Computed values

compound, space group, system, theory, remark, energy of formation [eV/atom], measured
V2TiCN2, No. 139, -, PBEsol, -, -1.13, -
Tl2O, No. 166, -, rev-vdW-DF2, -, -0.67, "formation enthalpy -178.7 kJ/mol, or -0.6174 eV/atom (298 K)"
Pd2YGe2, No. 139, -, LDA, -, -0.87, -
beta-InSe, No. 194, relaxed from P63/mmc, PBEsol+D3(BJ), -, -0.47, InSe (R3m): formation enthalpy -118 kJ/mol (at 298 K)
TaCrSr2O6, No. 127, -, r²SCAN, not the ground state, -3.14, -
Zn2Sn4S3Se3, No. 12, -, r²SCAN, -, -0.42, -
YGe3, Cmcm, -, PET-MAD-S 1.6 (machine-learned potential), -, -0.47, -
Au3Ba2Se2Te2, No. 139, -, HSE06, doubtful: it includes the strain energy of another functional's geometry, -0.78, -
Sn3GeS4Se4, No. 10, -, r²SCAN+D3(BJ), -, -0.43, -
In2Sb4O8BrCl, No. 139, -, PBEsol, -, -1.44, -
Hg8S3O2SeTe2, Pmm2, -, SevenNet-l3i5 (machine-learned potential), -, -0.11, -
CdAlH5, Immm, -, PBEsol, -, 0.14, -
Ag2AuSn4, C2/m, -, optB88-vdW, doubtful: it includes the strain energy of another functional's geometry, -0.01, -
GaAlK2S4, No. 5, -, PBEsol, -, -1.14, -
TiCo4Al3, I4/mmm, -, r²SCAN+rVV10, -, -0.58, -
TiW3Zr2C6, No. 99, -, BLYP, doubtful: it includes the strain energy of another functional's geometry, -0.37, -
C18H8O4, No. 14, -, revTPSS, doubtful: it includes the strain energy of another functional's geometry, -0.14, -
RuTaK2O6, No. 225, -, PBEsol, not the ground state; doubtful, -2.02, -
Al5NAs2Bi2, No. 160, -, rVV10, -, -0.09, -
NaAc2OsSe6, Fm-3m, -, LDA, doubtful: it includes the strain energy of another functional's geometry, -0.89, -
Al4NiPt2, No. 166, -, LAK, -, -0.93, -
Mo6CoNb2, No. 12, -, SevenNet-l3i5 (machine-learned potential), -, -0.03, -
Sn2Ge2SSe3, No. 65, -, PBEsol, -, -0.31, -
K2CaCl4, I4/mmm, -, MS-B86bl, -, -2.14, -